## Sr2H2Te [I4/mmm]
HSE06 results
calculated min. direct gap: 2.67 eV
calculated Eg^SOC: 2.36 eV

## Lu3B5O12 [Pmna]
G₀W₀@r²SCAN (with r²SCAN's spin-orbit coupling added) results
smallest direct bandgap in single-shot GW (G₀W₀) with spin–orbit effects: 8.22 eV
lowest direct bandgap relative to the fundamental bandgap (one-shot GW with spin-orbit interaction): 0.05 eV

## (101)-oriented ordered Mg0.5Zn0.5SnSb2 surface [I-4]
r²SCAN+rVV10 results
surface energy γ: 0.60 J/m²

## chalcopyrite CuAlS2
HSE06 results
high-frequency dielectric constant: 5.43
frequency of the softest optical mode at the Brillouin-zone center: 79 cm⁻¹
max. Gamma-point phonon frequency (incl. LO/TO splitting): 498 cm⁻¹

## LaCu3Se3 [P-31m]
HSE06 results
cell volume per atom: 21.6 Å³ per atom

## MgBe2Te3 [Cmc21], temperature: 300
r²SCAN results
κL along c at 300 K (r2SCAN-BTE): 18.36 W/mK

## CF-type CaAl2O4
r²SCAN results
volumetric mass density: 3.99 g/cc
signed distance to the hull of all other phases (positive above): 32 meV atom⁻¹
cohesive energy Ec: 6.24 eV/atom
lab value: CaAl2O4 (phase not stated): density = 2.981 g/cm³ (298 K, monoclinic)

## Ga2SiTe [I-42d]
r²SCAN results
largest principal value of the r2SCAN BTE lattice thermal conductivity tensor at 300 K: 12.26 W/mK

## (001)-oriented Ca7SnN6 surface [Ibam]
r²SCAN results
remark: may be polar
surface energy γ: 1.37 J/m²

## Ga2GeSe [I-42d], temperature: 300, grain: 1
Boltzmann equation in the hybrid HSE06 results
average κL at 300 K (HSE06, BTE): 9.12 W/mK
κL along the lowest-κ direction at 300 K (HSE06, BTE): 8.99 W/mK
κL,max/κL,min at 300 K (HSE06, BTE): 1.02
average phonon linewidth-to-frequency ratio at 300 K from the Boltzmann transport equation with HSE06: 1.26 %
HSE06 BTE fraction of phonon thermal conductivity arising from intermode tunneling at 300 K: 2.09 %
direction-averaged κL for 1 nm grains at 300 K from the HSE06 phonon BTE: 0.545 W/mK

## YSb3Te6 [R3m]
HSE06 results
calculated Eg: 0.69 eV

## WFeB [Pnma]
r²SCAN results
shear modulus: 178 GPa
Young's modulus (Y): 441 GPa

## α-LiAlO2 [R-3m]
r²SCANh results
cell volume per atom: 7.9 Å³ per atom
lab value: LiAlO2 (P41212): volume = 10.43 Å³/atom (345 K, diffraction)

## Ti3SnO8 [P2]
r²SCAN results
frequency of the highest optical mode at q = 0 neglecting LO–TO splitting: 805 cm⁻¹
absolute Raman efficiency of the dominant line in the 120–400 cm⁻¹ window: 828.2 10⁻⁹ per cm and steradian
peak area of the strongest Raman mode in the 120–400 cm⁻¹ region normalized to the area of the entire spectrum: 11 %
total Raman efficiency S_tot in the 120–400 cm⁻¹ window without LO lines: 2934.4 10⁻⁹ per cm and steradian

## BaGe2O5 [Pbam]
HSE06 results
formation energy per atom: -1.94 eV/atom

## stannite Cu2ZnSiTe4
HSE06 results
largest principal value of the lattice thermal conductivity tensor at 300 K (HSE06, phonon BTE): 7.76 W/mK